According to GGA-PBEsol, ordered In0.5Al0.25Ga0.25N (P3m1) (ε_[11-20] = -0.8%, uniaxial) has an atomic volume of 13.1 Å3/atom.
Measurements on PbSnO3 (Fd-3m) find a volume of 15.39 Å³/atom (diffraction). At the GGA-PBE level, cubic perovskite PbSnO3 shows an atomic volume of 13.9 Å3/atom.
In experiments on unstrained KTaO3 (Pm-3m), the volume is 12.69 Å³/atom (298 K, diffraction). According to GGA-PBEsol, cubic KTaO3 (under biaxial strain of +1.6% in the (111) plane) has an atomic volume of 13.0 Å3/atom.
According to GGA-PBE, Li2Mn3C2 (Pbam) has an atomic volume of 9.1 Å3/atom.
According to GGA-PBE, B2 W0.5Mo0.5 (Pm-3m) has an atomic volume of 16.0 Å3/atom.
At the PET-OMat-S (machine-learned potential) level, Sn3TlN (Pm-3m) shows an atomic volume of 23.5 Å3/atom.
According to r²SCAN, Ag6InSi (P4/mmm) (under biaxial strain of +1% in the (001) plane) has an atomic volume of 17.6 Å3/atom.
According to GGA-PBE, In4PAsSb2 (P3m1) has an atomic volume of 31.8 Å3/atom.
As measured, ZnO (P63mc) has a volume of 11.80 Å³/atom (diffraction). At the r2SCAN+rVV10 level, ZnO (P4/mmm) shows an atomic volume of 13.5 Å3/atom.
At the SevenNet-l3i5 (machine-learned potential) level, ordered Mg0.5Cd0.5Ga2O4 (F-43m) shows an atomic volume of 11.4 Å3/atom.
In the lab, Cs2TiF6 (P-3m1) shows a volume of 18.59 Å³/atom (295 K, diffraction). According to PET-OMat-S+D3(BJ) (machine-learned potential), Cs2TiF6 (P-3m1) has an atomic volume of 18.8 Å3/atom.
When NbC (Fm-3m) is measured, the volume is 11.16 Å³/atom (diffraction). According to RPBE, rock-salt NbC has an atomic volume of 11.4 Å3/atom.
According to r²SCAN, MoNb3O8 (Cm) (at 6 GPa) has an atomic volume of 12.6 Å3/atom.
According to LDA, ordered MnZr0.5Ti0.5O3 (R3) has an atomic volume of 10.7 Å3/atom.
At the GGA-PBEsol level, Cs2NaSbCl6 double perovskite shows an atomic volume of 30.7 Å3/atom.
At the PET-OMat-S (machine-learned potential) level, CSi3 (P3m1) shows an atomic volume of 14.8 Å3/atom.